HSE run on ordered Ta1.5Nb0.5O5 (Amm2, orthorhombic), +1.5% uniaxial strain along [100] finished: calculated smallest valence-to-conduction band gap at the same k-point = 4.161 eV
HSE run on ordered Hf0.5Zr0.5O2 (Pmmn, orthorhombic) finished: calculated smallest valence-to-conduction band gap at the same k-point = 5.826 eV
HSE06@PBE run on tungsten sulfoselenide (P-6m2, hexagonal), -1.2% biaxial strain in the (0001) plane finished: calculated smallest valence-to-conduction band gap at the same k-point = 2.205 eV [measured: WSeS (alloy, P63/mmc): optical gap = 1.77 eV (1 layer, micro-photoluminescence peak)]
GGA-PBE run on HfMgO5Ti (Amm2, orthorhombic), -2% biaxial strain in the (100) plane finished: calculated smallest valence-to-conduction band gap at the same k-point = 3.362 eV
GW (G0W0@PBE) run on WZ indium phosphide finished: calculated smallest valence-to-conduction band gap at the same k-point = 0.959 eV [measured: InP (P63mc): band gap = 1.42 eV (nanostructure, 300 K, photoluminescence)]
HSE run on AlB7N8 (Fmm2), at 2 GPa finished: calculated smallest valence-to-conduction band gap at the same k-point = 4.991 eV
HSE06@PBE run on Hf2S6Zr (C2/m, monoclinic) finished: calculated smallest valence-to-conduction band gap at the same k-point = 1.922 eV
r²SCAN run on ordered PtS0.5Se1.5, 2D slab finished: calculated smallest valence-to-conduction band gap at the same k-point = 1.706 eV
r²SCAN run on Al2As2In2PSb (Pm, monoclinic), +1% biaxial strain in the (100) plane finished: calculated smallest valence-to-conduction band gap at the same k-point = 0.722 eV
GW (G0W0@LDA) run on AlBaHSi (P3m1, trigonal) finished: calculated smallest valence-to-conduction band gap at the same k-point = 1.395 eV
HSE03 run on cubic barium titanate (Pm-3m, cubic) finished: calculated smallest valence-to-conduction band gap at the same k-point = 2.978 eV [measured: band gap = 3.41 eV (thermal gap from high-temperature equilibrium conductivity (above 600 C), conductivity minimum vs PO2)]
PBE0@PBE run on B7InN8 (Amm2, orthorhombic), at 4 GPa finished: calculated smallest valence-to-conduction band gap at the same k-point = 3.165 eV